Crystal	Symmetry	Case	Theory	Remark	Result	experiment
V3MoCr2	P4/mmm, no. 123	-	r2SCAN+SOC	-	orbital moments (spins along c, Cr) -0.010 μB; orbital moments (spins along a, Cr) -0.009 μB	-
AuSc4SeS2	P2/m, no. 10	197Au nuclear gamma resonance (NGR) spectrum	r2SCAN	-	quadrupole splitting (Au) -2.63 mm/s; field gradient Vzz (Au) -23.2 ×10²¹ V/m²; field gradient's asymmetry (Au) 0.65	-
MnGe6Se8	R-3, no. 148	-	r2SCAN+SOC	-	magnetic anisotropy constant 0.052 MJ/m³; magnetic anisotropy energy 0.12 meV per magnetic atom	-
Ba3Zn	P4/mmm, no. 123	-	r2SCAN	-	magnetic moment 0.00 μB/atom	-
TaSeS	P3m1, no. 156	-	r2SCAN+rVV10	-	daylight through a 10 nm film 56 %	-
tantalum diboride (0001) [P6/mmm] deposited on PZT 50/50 (100) [I4mm] [perovskite (110)]	-	-	r2SCAN+rVV10	this method failed a lab check: work of separation	work of separation 2.69 J/m²	-
ZrAgAu	P-6m2, no. 187	197Au nuclear gamma resonance (NGR) spectrum	r2SCAN	-	quadrupole splitting (Au) 1.83 mm/s; field gradient Vzz (Au) 17.2 ×10²¹ V/m²; field gradient's asymmetry (Au) 0.00	-
TiV6Mo2	C2/m	-	r2SCAN	-	elastic constant (C44) 32.0 GPa	-
Ni3Pt	C2/m, no. 12	-	r2SCAN+SOC	-	orbital moments (spins along [1 0 −0.90], Pt) 0.067 μB; orbital moments (spins along [0.31 0 1], Pt) 0.070 μB	-
NiAuO2	R-3m, no. 166	-	r2SCAN+U	-	quadrupole coupling size (Au) 361 MHz; highest NQR line (Au) 181 MHz	-
Pd14AuAl	Amm2, no. 38	-	r2SCAN	-	field gradient Vzz (Au) 9.72 ×10²¹ V/m²; field gradient's asymmetry (Au) 0.18; quadrupole coupling size (Au) 129 MHz; highest NQR line (Au) 64.6 MHz	-
TiW(110) [Fd-3m] [bcc (110)] deposited on palladium silicide (10-10) [P-62m]	-	-	r2SCAN+rVV10	the work of separation and contact potential missed their lab checks	contact potential -0.26 eV	-
Ba2SrNbO6	C2/m, no. 12	-	r2SCAN	-	spin wave stiffness 636 meV Å²; exchange stiffness 1.6 pJ/m	-
Nb2IrGa	Pmmm	-	r2SCAN	-	quadrupole coupling size (Ir) 287 MHz; highest NQR line (Ir) 145 MHz	-
BaAg2IrBr8	P-1	-	r2SCAN+rVV10	-	field gradient Vzz (Ir) -7.32 ×10²¹ V/m²; field gradient's asymmetry (Ir) 0.56; quadrupole coupling size (Ir) 144 MHz; highest NQR line (Ir) 75.8 MHz	-
AgTa2Se2S4	C2/m, no. 12	-	r2SCAN+rVV10	-	volume 21.0 Å³/atom	-
defect pyrochlore silver antimonate	-	-	revTPSS	-	volume 13.8 Å³/atom	volume = 13.44 Å³/atom (298 K, diffraction)
Ba2Au6AlSi	Immm, no. 71	-	r2SCAN	-	field gradient's asymmetry (Si) 0.01	-
amorphous Sb24S76	-	-	r2SCAN with HSE06's shift	-	theoretical Tauc gap 2.120 eV; refractive index at 1550 nm 2.406	-
MgAu2Zn	P63/mmc, no. 194	-	r2SCAN	-	field gradient Vzz (Au) -12.1 ×10²¹ V/m²; field gradient's asymmetry (Au) 0.00	-
Zr2OsPdSb2	I-42d, no. 122	189Os nuclear gamma resonance (NGR) spectrum	r2SCAN	-	isomer shift against a source of ¹⁸⁹Ir (Os) 0.06 mm/s; quadrupole coupling (Os) 0.88 mm/s; field gradient Vzz (Os) 1.24 ×10²¹ V/m²; field gradient's asymmetry (Os) 0.00	-
Ba3HfF10	Cmcm, no. 63	point defect Al_Hf, at the chemical potential limit most favorable to the defect	r2SCAN with HSE06 band edges	further charges may be stable	formation energy with Fermi level in mid gap -0.48 eV	-
BaHgP2O7	P-1	-	r2SCAN	-	field gradient Vzz (Hg) 28.9 ×10²¹ V/m²; field gradient's asymmetry (Hg) 0.74	-
C49-TiSi2 on Ga2AsP(001)	-	-	r2SCAN	-	interface energy 0.33 J/m²	-